{"compound": "MgZnO2", "space_group": "P4/mmm", "method": "HSE06 hybrid DFT", "calculated smallest direct gap [eV]": 4.68, "ρ [g cm⁻³]": 5.30, "experimental value": "MgZnO2 (alloy, P63mc): band gap 4.5 eV (film)"}
{"compound": "Hg2InGa2AlS8", "space_group": "C2", "method": "HSE06+D3", "net spin moment [μB/atom]": 0.00}
{"compound": "B8 F32 Gd1 Mg2 Na1", "space_group": "C2/m, #12", "method": "r²SCAN+rVV10", "formation energy from the elements [eV/atom]": -3.31}
{"compound": "Hf2 O6 Zr1", "space_group": "P2_1/c, #14", "system": "(311) slab", "method": "r2SCAN meta-GGA", "surface energy σ [J m-2]": 1.43}